DFT results

crystal & symmetry & expt. & theory & remark & enthalpy of formation [eV per atom] \\
\hline
CaScCu2Pb2 & #164 & - & r²SCAN & - & -0.39 \\
CsIn4I5 & I4/m & - & HSE & doubtful: it includes the strain energy of another functional's geometry & -0.80 \\
Ni2In3 & #164 & formation enthalpy = -103.6 kJ/mol (298.15 K, experimental value quoted from Schmid) & GGA-PBEsol & - & -0.20 \\
SrYAlGa3 & R3m & - & LDA & - & -0.50 \\
ZnAl4P4S & #160 & - & r²SCAN & - & -0.80 \\
Cs3F2Br & P-3m1 & - & r²SCAN & - & -2.58 \\
Li2CdSnS3Se & #8 & - & PBEsol+D3 & - & -0.93 \\
BeHgZn2Te4 & #82 & - & PET-OMat-S (machine-learned potential) & - & -0.35 \\
Ti2ZnAl3 & #166 & - & PET-OMat-S (machine-learned potential) & - & -0.34 \\
Ge5Se6 & C2/m & - & r²SCAN & - & -0.15 \\
La2CuZnSi2 & #187 & - & PET-OMAD-S (machine-learned potential) & - & -0.61 \\
Na3LuCl6 & R3 & - & r2SCAN+SOC & - & -2.30 \\
ZnAgRhH6 & #216 & - & optB88-vdW & - & 0.16 \\
NbRu3Si2 & #123 & - & GGA-PBEsol & - & -0.58 \\
TaNb2Au6In3 & #65 & - & optB88-vdW & doubtful: it includes the strain energy of another functional's geometry & -0.10 \\
BiGaO3 & #26 & - & GGA-PBEsol & - & -1.58 \\
Ca2Pd3Ge & #166 & - & r²SCAN & - & -0.81 \\
Hf3ZrV4Sn4 & #38 & - & SevenNet-0 (machine-learned potential) & doubtful: it relaxed to a cell whose proportions differ from the given one's by over 8% & -0.26 \\
CaTaN2 & #166 & formation enthalpy = -643.7 kJ/mol (powder, high-temperature oxide melt drop solution calorimetry) & HSE & doubtful: it includes the strain energy of another functional's geometry & -1.26 \\
HgGePAs & I212121 & - & r2SCAN+SOC & doubtful: it includes the strain energy of another functional's geometry & -0.03 \\
Rb2Ag2ThS4 & #12 & - & PET-OMat-S (machine-learned potential) & - & -1.19 \\
TaNb5AsSb5 & Imm2 & - & HSE & doubtful: it includes the strain energy of another functional's geometry & -0.33 \\
YHfB4 & #191 & - & r2SCAN+rVV10 & - & -0.89 \\
MgCd5S4Se2 & #8 & - & GGA-PBEsol & - & -0.73 \\
Na2BiInTe4 & #10 & - & HSE & - & -0.62 \\
Zr2Ti3WC6 & #123 & - & r2SCAN+SOC & - & -0.80 \\
indium arsenate & #65 & InAsO4 (phase not stated): formation enthalpy = -233.8 kcal/mol (298 K) & vdW-DF-cx & doubtful: it includes the strain energy of another functional's geometry & -1.23 \\
CdGaBiSe & #160 & - & AM05 & doubtful: it includes the strain energy of another functional's geometry & -0.26 \\
Cd2SeTe & #59 & - & r2SCAN+SOC & - & -0.51 \\
IrRuSi2 & #31 & - & vdW-DF & doubtful: it includes the strain energy of another functional's geometry & -0.45 \\
CdZnS2 & #8 & - & HSE & - & -0.87 \\
La2ZnAl3 & #166 & - & GGA-PBEsol & - & -0.47 \\